Computed values

Within r2SCAN meta-GGA, rhombohedral Bi is found to have a volume per atom of 36.7 Å^3/atom. When it is measured, the volume is 35.38 Å³/atom (diffraction).